theta-aluminum oxide, (100) face, 5.7 Å thick layer; PBE+D3(BJ); electron affinity: 2.48 eV; vs measured: Al2O3 (phase not stated): electron affinity = 1.92 eV
BPC2, (110) film, about 11 Å thick ({112} on the underlying tetragonal axes); DFT-LDA; electron affinity: 4.82 eV
CuPt-ordered In0.5Ga0.5As, (11-20) face, 6.2 Å thick layer; DFT (PBEsol); electron affinity: 4.71 eV
MnNa4K2Cl8 [I4/mmm, tetragonal]; DFT (PBEsol) (remark: doubtful); hole mass (harmonic mean over directions): 5.518 m_e
B20 PtAl [P213], (001) surface, 7.3 Å film; DFT (PBE) (remark: doubtful: it includes the strain energy of another functional's geometry); surface energy: 1.41 J/m2
ordered Sn0.3Ge0.4Si0.3 [P1, triclinic], neutral tin-on-germanium antisite (next to 2 Ge, 1 Si and 1 Sn), 30-atom host supercell, chemical potentials taken from the elemental phases; r2SCAN+rVV10 (remark: doubtful: it includes the strain energy of another functional's geometry); formation energy: 0.12 eV
3C-gallium phosphide, (110) face, 7.8 Å thick layer; DFT (PBE); electron affinity: 4.08 eV; vs measured: electron affinity = 3.74 eV ((110) face, photoemission ionisation energy less the band gap)
PbSi2Ge3 [I-4m2, tetragonal]; DFT (PBE); lattice constant a: 4.124 Å; lattice constant c: 17.84 Å; density: 5.266 g/cm³; mean distance to the nearest neighbour: 2.505 Å; shortest distance between two atoms: 2.463 Å
rutile (titanium dioxide); HSE06 hybrid DFT; computed smallest direct gap: 3.257 eV; vs measured: smallest direct gap = 3.2 eV (rutile)
Bi2SO5 [Aem2, orthorhombic], tin incorporated on the bismuth sublattice (8-fold site), substituted fraction x = 1/8; PBE+D3(BJ); substitution energy: 0.69 eV
BiP [R3m], (11-20) surface, 6.1 Å film; PBE+D3(BJ); ionization energy: 4.41 eV
MoW2Si6 [C222, orthorhombic], (001) face, 13.2 Å thick layer; DFT (PBEsol); work function: 4.34 eV